crystal & space group & case & experiment & functional & result \\
\hline
CoFe3 & #65 & -0.8% uniaxial strain along [100] & - & PBEsol & lattice parameter a 2.762 Å; cell length b 3.973 Å; c 7.955 Å; ρ_calc 8.615 g/cm^3; average nearest-neighbour interatomic distance 2.413 Å; shortest Fe–X distance (X in the first shell) 2.411 Å \\
FLi & - & at 10 GPa & FLi (NaCl type, Fm-3m) at ambient pressure: a = 4.028 Å; FLi (rock-salt, Fm-3m) at ambient pressure: density = 2.6 g/cm³ & r2SCAN & lattice parameter a 3.848 Å; ρ_calc 3.025 g/cm^3; average nearest-neighbour interatomic distance 1.924 Å; shortest Li–X distance (X in the first shell) 1.924 Å; largest Li–ligand distance in the first coordination shell 1.924 Å; relative change in volume ΔV/V0 -9.569 % \\
Hf2ZrTiO8 & C222 & +1.2% biaxial strain in the (001) plane & - & PBEsol & lattice parameter a 5.629 Å; cell length b 10.45 Å; c 5.489 Å; ρ_calc 6.418 g/cm^3; average nearest-neighbour interatomic distance 2.006 Å; shortest Zr–X distance (X in the first shell) 2.084 Å \\
Al2BIn3N6 & #157 & - & - & PBE & lattice parameter a 5.624 Å; c 5.389 Å; ρ_calc 5.548 g/cm^3; average nearest-neighbour interatomic distance 1.830 Å; shortest Al–X distance (X in the first shell) 1.849 Å; largest Al–ligand distance in the first coordination shell 2.056 Å \\
Ba2Hf3O9Pb & #123 & - & - & PBE & lattice parameter a 4.200 Å; c 12.59 Å; ρ_calc 8.683 g/cm^3; average nearest-neighbour interatomic distance 2.269 Å \\
CdO4SnZn & #51 & -1.5% uniaxial strain along [001] & - & PBEsol & lattice parameter a 6.205 Å; cell length b 3.284 Å; c 8.816 Å; ρ_calc 6.664 g/cm^3; average nearest-neighbour interatomic distance 2.030 Å; shortest Sn–X distance (X in the first shell) 1.979 Å \\
CaCuOS & #47 & - & - & PBE & lattice parameter a 3.695 Å; cell length b 4.061 Å; c 4.474 Å; ρ_calc 3.752 g/cm^3; average nearest-neighbour interatomic distance 2.261 Å \\
As3CsFeO9 & #188 & - & - & PBE+U & lattice parameter a 7.297 Å; c 10.40 Å \\
wurtzite ClLi & - & - & ClLi (NaCl structure, Fm-3m): density = 2.0753 g/cm³ (295 K); ClLi (P63mc): a = 3.852, c = 6.118 Å (film, 223 K, powder X-ray diffraction) & PBE & lattice parameter a 3.923 Å; c 6.278 Å; ρ_calc 1.683 g/cm^3; average nearest-neighbour interatomic distance 2.385 Å; shortest Li–X distance (X in the first shell) 2.385 Å; largest Li–ligand distance in the first coordination shell 2.391 Å \\
Mn5Ni8Sn3 & R-3m & - & - & PBE & lattice parameter a 4.225 Å; c 41.81 Å \\
Pd3Pt3Si2 & #47 & - & - & PBEsol & lattice parameter a 3.838 Å; cell length b 3.885 Å; c 7.583 Å; ρ_calc 14.11 g/cm^3; average nearest-neighbour interatomic distance 2.694 Å \\
Ge3O8Sn & #71 & +2.4% uniaxial strain along [010] & - & PBEsol & lattice parameter a 5.894 Å; cell length b 6.497 Å; c 6.465 Å; ρ_calc 6.232 g/cm^3; average nearest-neighbour interatomic distance 1.904 Å; shortest O–X distance (X in the first shell) 1.886 Å \\
Li6O4Zn & #137 & +0.5% biaxial strain in the (001) plane & - & PBE & lattice parameter a 6.602 Å; c 4.668 Å; ρ_calc 2.792 g/cm^3; average nearest-neighbour interatomic distance 1.946 Å; shortest O–X distance (X in the first shell) 1.916 Å; largest O–ligand distance in the first coordination shell 2.126 Å \\
Ba2O9SrTi3 & #6 & -1.2% biaxial strain in the (001) plane & - & r2SCAN & lattice parameter a 3.947 Å; cell length b 3.909 Å; c 12.20 Å; ρ_calc 5.734 g/cm^3; average nearest-neighbour interatomic distance 2.078 Å; shortest Ba–X distance (X in the first shell) 2.781 Å \\
C2InV & #186 & - & - & PBEsol & lattice parameter a 3.417 Å; c 10.79 Å; ρ_calc 5.776 g/cm^3; average nearest-neighbour interatomic distance 1.945 Å \\
Ge2PdTi & #31 & - & - & PBEsol & lattice parameter a 4.039 Å; cell length b 5.909 Å; c 5.242 Å; ρ_calc 7.951 g/cm^3; average nearest-neighbour interatomic distance 2.569 Å; shortest Ti–X distance (X in the first shell) 2.611 Å \\